ErNiAl (P-62m): calculated and measured properties

### Lattice constant a
| source | value | notes |
|---|---|---|
| PBEsol | 6.905 Å | calculated |
| expt. | 6.969 Å | 296 K, X-ray diffraction |

### Lattice constant c
| source | value | notes |
|---|---|---|
| PBEsol | 3.757 Å | calculated |
| expt. | 3.801 Å | ZrNiAl type |
| expt. | 3.8 Å | polycrystal, powder X-ray diffraction |

### Net moment
| source | value | notes |
|---|---|---|
| HSE03 | 1.045 μB/atom | calculated |
| PBEsol | 0.853 μB/atom | calculated |
| HSE06 | 1.048 μB/atom | calculated |
| BEEF-vdW | 0.853 μB/atom | calculated |
| TASK | 0.984 μB/atom | calculated |
| expt. | 2.47 μB | saturation moment per atom, Fe2P type, extrapolated from fields up to 20 kOe |